Calculated properties

Task: estimate the r²SCAN+D4 result for In substituting for Cd (site 2 of 4) in Cd4S3Te in Pm (1 in 16).
Answer: calculated width of the largest electronic gap close to EF 0.591 eV and calculated energy gap between occupied and unoccupied states 0.000 eV

Q: What does HSE06 give for In(Sn) in orthorhombic BaAu₂SnS₄ in C222₁ (substituted fraction x = 1/4)?
A: The calculated width of the largest electronic gap close to EF is 1.534 eV and the calculated energy gap between occupied and unoccupied states is 0.000 eV.

Q: What does HSE06 give for Ga(Sn) in orthorhombic SnSi₅C₆ in Pmm2 (substituted fraction x = 1/6)?
A: The calculated width of the largest electronic gap close to EF is 1.391 eV and the calculated energy gap between occupied and unoccupied states is 0.000 eV.

Q: What does HSE06 give for N substituting for O in antiperovskite Rb3AuO in Pm-3m (1 in 7)?
A: The calculated width of the largest electronic gap close to EF is 0.474 eV, the calculated energy gap between occupied and unoccupied states is 0.474 eV, the net spin magnetization integrated over the cell is 1 μ_B and the largest atomic spin magnetic moment is 0.970 μ_B.

Task: estimate the BLYP result for NaBaHgSb in F-43m.
Answer: calculated width of the largest electronic gap close to EF 0.953 eV and calculated energy gap between occupied and unoccupied states 0.953 eV

Task: estimate the r²SCAN+D3(BJ) result for monoclinic Rb₆AlSb₃ in P2₁/m.
Answer: calculated width of the largest electronic gap close to EF 0.707 eV and calculated energy gap between occupied and unoccupied states 0.707 eV

Q: What does HSE06+D3(BJ) give for Zr substituting for Sn in 1T-SnSe2 in P-3m1 (1 in 9)?
A: The calculated width of the largest electronic gap close to EF is 1.183 eV and the calculated energy gap between occupied and unoccupied states is 1.183 eV.
When undoped SnSe2 (P-3m1) is measured, the band gap is 1.31 eV (indirect absorption edge at 5-300 K).

Task: estimate the HSE06 result for orthorhombic Ag₂BiAlS₄ in Pmn2₁.
Answer: calculated width of the largest electronic gap close to EF 2.035 eV and calculated energy gap between occupied and unoccupied states 2.035 eV